Calculated properties

Task: estimate the hybrid DFT (HSE06) result for Mg3N2 [P-3m1] (-3% biaxial strain in the (11-20) plane).
Answer: calculated band gap 3.0 eV
Experimentally, unstrained Mg3N2 (Ia-3) has a band gap of 2.8 eV.

Task: estimate the hybrid DFT (HSE06) result for FeRhPd2 [P4/mmm] (on the lattice of FeRhNi2).
Answer: net magnetic moment 1.2 μB/atom

Task: estimate the TASK result for Ca3Ga2O6 [No. 139].
Answer: median energy of the optical transitions 10.67 eV

Task: estimate the PET-OMat-S (machine-learned potential) result for cubic LaTiO3 [No. 221].
Answer: volume 12 Å³/atom
In experiments on it, the volume is 12.05 Å³/atom (diffraction).

Q: What does MS0 give for HfO3 [No. 63] ((010)-plane biaxial strain: -1%)?
A: The onset of strong absorption (10 per μm) is 6.557 eV, the reflectance at 589 nm is 11.56 %, the refractive index at 589 nm is 2.030, the extinction coefficient at 589 nm is 0.000, the refractive index at 193 nm is 2.629 and the extinction coefficient at 193 nm is 0.115.

Q: What does DFT (PBEsol) give for ordered MgHf0.5Zr0.5N2 [No. 10] ((001)-plane biaxial strain: -1%)?
A: The calculated smallest direct gap is 0.948 eV.

Task: estimate the rVV10 result for ordered VPtSe2.5Te1.5 [No. 156] (remark: without LO-TO splitting).
Answer: highest zone-center phonon frequency 246 cm-1

Q: What does DFT (r2SCAN) give for Pd3Ni3GeSi5 [No. 99] ([110] axis strained uniaxially by -3.6%)?
A: The density of states within about 0.4 eV of the Fermi level is 0.285 states/eV per atom, the energy relative to the unstrained cell is 13.55 meV/atom and the uniaxial stress, positive in tension is -9.086 GPa.